DFT results

With optPBE-vdW, we obtain for the (11-20) rhombohedral zirconium titanium vanadium nitride Zr2TiVN4 surface in R3m (slab thickness = 7.7 Å) a DOS near EF (about ±0.2 eV) of 0.555 states/eV per atom.

With DFT (PBEsol), we obtain for hexagonal lanthanum palladium silver germanide La2PdAgGe2 in P-6m2 a DOS near EF (about ±0.4 eV) of 0.712 states/eV per atom.

In experiments on undoped Ag2SnSe3 (phase not stated), the band gap is 0.81 eV (293 K, photoelectric measurements). With hybrid DFT (HSE06), we obtain for In substituting for Sn in Ag2SnSe3 in Cm (1 in 6) a theoretical widest band gap in the vicinity of the Fermi level of 0.713 eV and a theoretical occupied-unoccupied gap of 0.000 eV.

Experimentally, bulk SrS (Fm-3m) has a band gap of 4.1 eV. Calculations on the (001) surface of rock-salt SrS in Fm-3m (17.9 Å film) with hybrid DFT (HSE06) yield a theoretical bandgap energy of 3.5 eV.

Calculations on a Cu substitutional on Mg in tetragonal Mg-Pt-Ag compound Mg2Pt9Ag in P4/mmm (sublattice concentration 1/4) with DFT (PBEsol) yield a substitution energy E_sub of 1.9 eV.

Calculations on the (10-10) trigonal rubidium lithium chromium iodide Rb2LiCrI6 surface in P-3m1 (slab thickness = 6.8 Å) with PET-OMat-S (machine-learned potential) yield an E_surf of 0.0 J/m2.

With PET-OMAD-S (machine-learned potential), we obtain for monoclinic cadmium zinc telluride Cd2ZnTe3 in Cc a V/N of 32 Å3/atom.

Calculations on rhombohedral Sn2Ge2SeTe3 in R3m with B3LYP yield a theoretical widest band gap in the vicinity of the Fermi level of 1.150 eV and a theoretical occupied-unoccupied gap of 1.150 eV.

Calculations on a neutral Y vacancy in tetragonal La-Y-Pt compound La2YPt2 in P4/mbm (30-atom host supercell, chemical potentials taken from the elemental phases) with hybrid DFT (HSE06) (remark: doubtful: it includes the strain energy of another functional's geometry) yield a formation enthalpy of 1.0 eV.

Calculations on the (110) surface of V2MoCr in Fm-3m (12.6 Å film) with hybrid DFT (HSE06) yield a theoretical bandgap energy of 0.0 eV.

Calculations on Mg2Sc3MnS8 in R-3m with r2SCAN+rVV10 yield a DOS near EF (about ±0.4 eV) of 0.145 states/eV per atom, a degree of spin polarisation around EF of 99.76 % and a largest local magnetic moment (spin contribution) of 3.938 Bohr magnetons.

With hybrid DFT (HSE06), we obtain for a Fe substitutional on Co (next to 4 Co and 8 Pt) in tetragonal Co-Pt-Pd compound Co5Pt3Pd2 in P4/mmm (20% Fe doping) a DOS near EF (about ±0.4 eV) of 0.423 states/eV per atom, a degree of spin polarisation around EF of -49.90 %, a total spin magnetic moment of the cell of 13.51 Bohr magnetons and a largest local magnetic moment (spin contribution) of 3.422 Bohr magnetons.

With optB88-vdW, we obtain for a neutral Mg vacancy (site 3 of 3) in tetragonal calcium magnesium zinc oxide CaMg6ZnO8 in P4/mmm (32-atom host supercell, chemical potentials taken from the elemental phases) (remark: doubtful: it includes the strain energy of another functional's geometry) a formation enthalpy of 8.1 eV.

With DFT (PBEsol), we obtain for a neutral H interstitial in orthorhombic cadmium mercury zinc sulfide CdHgZnS3 in Pmm2 (24-atom supercell) a theoretical widest band gap in the vicinity of the Fermi level of 0.640 eV and a theoretical occupied-unoccupied gap of 0.000 eV.

With MACE-MPA-0 (machine-learned potential), we obtain for a neutral Ca vacancy in CaZn4Ge3 in P4/mmm (32-atom cell, from the pure elements) a formation enthalpy of 2.2 eV.

As measured, Ce2Si7 (Cmmm) has a = 7.089, b = 9.964, c = 4.487 Å (on the paper's own axes). With DFT (r2SCAN), we obtain for orthorhombic cerium silicide Ce2Si7 in Cmmm a unit-cell parameter a of 7.029 Å, a unit-cell parameter b of 9.926 Å, a lattice parameter c of 4.455 Å, a calculated density of 5.095 g/cm³, an avg. NN distance rNN of 2.625 Å and a minimum distance between any two atoms of 2.501 Å.

With r2SCAN+rVV10, we obtain for a neutral Li interstitial in SiSn in Fmmm (48-atom cell, Si-rich) (remark: doubtful: it includes the strain energy of another functional's geometry) a formation enthalpy of -0.3 eV.

Calculations on CrPt5 in P4/mmm with hybrid DFT (HSE06) yield a total magnetic moment per atom of 0.3 μB/atom.

With DFT (r2SCAN), we obtain for an In substitutional on Pd (next to 4 Cu, 7 Pd and 3 Ti) in trigonal Ti-Pd-Cu compound TiPd7Cu4 in P-3m1 (3.57% In doping) a DOS near EF (about ±0.4 eV) of 0.554 states/eV per atom.

With DFT (r2SCAN), we obtain for ScAlN2 in P4mm a theoretical widest band gap in the vicinity of the Fermi level of 0.667 eV and a theoretical occupied-unoccupied gap of 0.667 eV.

With optB88-vdW, we obtain for the (100) surface of YFe2Ge2 in I4/mmm (3.9 Å film) a DOS near EF (about ±0.2 eV) of 0.878 states/eV per atom, a degree of spin polarisation around EF of -34.96 % and a largest local magnetic moment (spin contribution) of 1.545 Bohr magnetons.

Calculations on WTiO4 in I41md with DFT (r2SCAN) yield a ΔEf of -2.6 eV per atom.

Calculations on KNaTeBr6 in P312 with DFT (r2SCAN) (remark: doubtful) yield a directional harmonic mean hole mass ⟨1/mh*⟩⁻¹ of 3.841 m_0.

With DFT (r2SCAN), we obtain for CdAl4SbAs2PSe in Pm a V/N of 25 Å3/atom.

With hybrid DFT (HSE06), we obtain for the (1 0 1) tetragonal Zr-W-Mo compound ZrW4Mo5 surface in P4/mmm (slab thickness = 6.2 Å) (remark: doubtful: it includes the strain energy of another functional's geometry) an E_surf of 3.6 J/m2.

Calculations on monoclinic InGa7Al2As2Sb8 in Pm with DFT (PBEsol) yield a ΔEf of -0.1 eV per atom.

Calculations on neutral antisite Sr on the Cs sublattice in tetragonal CsSrF3 (cesium strontium trifluoride) in P4/mbm (40-atom host supercell, chemical potentials taken from the elemental phases) with DFT (r2SCAN) yield a formation enthalpy of 1.2 eV.

With DFT (r2SCAN), we obtain for a Sb substitutional on Ga in MAX-phase V2GaC (sublattice concentration 1/8) a substitution energy E_sub of 0.9 eV.

With DFT (PBEsol), we obtain for rhombohedral Ti-Zn compound TiZn6 in R-3m a theoretical bandgap energy of 0.0 eV.

With rev-vdW-DF2, we obtain for orthorhombic tin zinc telluride SnZnTe2 in Pmmn a calculated density of 5.804 g/cm³, an avg. NN distance rNN of 2.846 Å and an average distance from Te to its 4 nearest neighbors of 2.925 Å.

With DFT (PBEsol), we obtain for the (11-20) trigonal Y-Cu-Al compound Y2CuAl3 surface in P3m1 (slab thickness = 8.9 Å) an E_surf of 1.5 J/m2.

Calculations on cubic cesium chromium fluoride Cs2CrF6 in Fm-3m with hybrid DFT (HSE06) yield a largest local magnetic moment (spin contribution) of 1.982 Bohr magnetons.